Computed values

- Ag1 Ru5 Sc6 (Immm), (001) surface, 6.7 Å film: DFT (PBEsol) work function 4.26 eV
- Ta11 W1 (Cmmm), (010) surface, 6.9 Å film: DFT (r2SCAN) work function 4.83 eV
- MgRuRhSi (F-43m), (110) surface, 10.5 Å film: DFT (LDA) work function 4.60 eV
- As2 S1 Sc3, film, in (10-10) orientation,, about 10 Å thick ({211} on the underlying cubic axes), with In for the outermost Sc: EV93 work function 4.27 eV
- Hf1 S1 Te1, Br substitutional on S in a sheet, 8.33% Br: DFT (LDA) work function 4.94 eV
- Ca1 Cu4 P2 (P4₂/mnm), (001) surface, 5.6 Å film: DFT (PBEsol) work function 4.28 eV
- SrY2S3 (P-3m1), (11-20) surface, 5.9 Å film: hybrid DFT (HSE06) work function 2.27 eV
- Ca1 Ni2 P4 (Fddd), (010) surface, 6.9 Å film: DFT (r2SCAN) work function 3.93 eV
- FeIr3Zn2 (Cmmm), (010) surface, 6.3 Å film: DFT (r2SCAN) work function 5.05 eV
- Ga4 Rh1 (P-42₁c), (001) surface, 9.7 Å film: OFR2 work function 4.39 eV
- Fe8N (I4/mmm), (101) surface, 12.4 Å film: HISS (remark: doubtful: this k-mesh is coarse for a metal) work function 4.52 eV
- Mo1 Si1 Ti1 (Pnma), (001) surface, 8.0 Å film: r2SCAN+D3(BJ)-ATM work function 4.50 eV
- Ru1 Y1 Zn2 (I4/mmm), (100) surface, 8.0 Å film: DFT (LDA) work function 3.87 eV
- La2 Pd2 Pt1 (Immm), (001) surface, 8.0 Å film: DFT (PBEsol) work function 2.28 eV
- Mg1 P1 Sn1 (R-3m), (10-11) surface, 7.6 Å film: hybrid DFT (HSE06) work function 4.24 eV
- L12 TiPt3 (Pm-3m), (311) surface, 5.9 Å film: hybrid DFT (HSE06) work function 4.81 eV; vs measured: TiPt3 (Pm-3m): work function = 5.02 eV (single crystal, (111) face, ultraviolet photoelectron spectroscopy)
- Heusler HfNi₂Ga, (110) surface, 8.5 Å film: rMGGAC work function 4.13 eV
- Au3 Pd4 Sc1 (I4/mmm), (100) surface, 10.2 Å film: HISS work function 4.72 eV
- Fe1 Ga1 Zr4 (P4/mcc), (110) surface, 13.7 Å film: DFT (r2SCAN) work function 3.13 eV
- Al1 C2 Nb4 Si1 (P-6m2), (11-20) surface, 4.7 Å film: DFT (PBEsol) work function 3.91 eV
- Ga2 Ir1 Zr1 (Cmcm), (110) surface, 7.7 Å film: r2SCAN+rVV10 work function 3.51 eV
- In1 La2 Zn1 (P4/mmm), (110) surface, 10.6 Å film: vdW-DF2 (remark: doubtful: the cells may differ in a second way, such as a distortion that only some of them made, so their differences needn't come from the stated change) work function 3.36 eV
- Lu1 Zn2 (Imma), (110) surface, 9.1 Å film: DFT (PBEsol) work function 3.54 eV
- Cu2 Ir1 Sc4 Zn1 (R-3m), (10-10) surface, 6.6 Å film: rev-vdW-DF2 work function 3.54 eV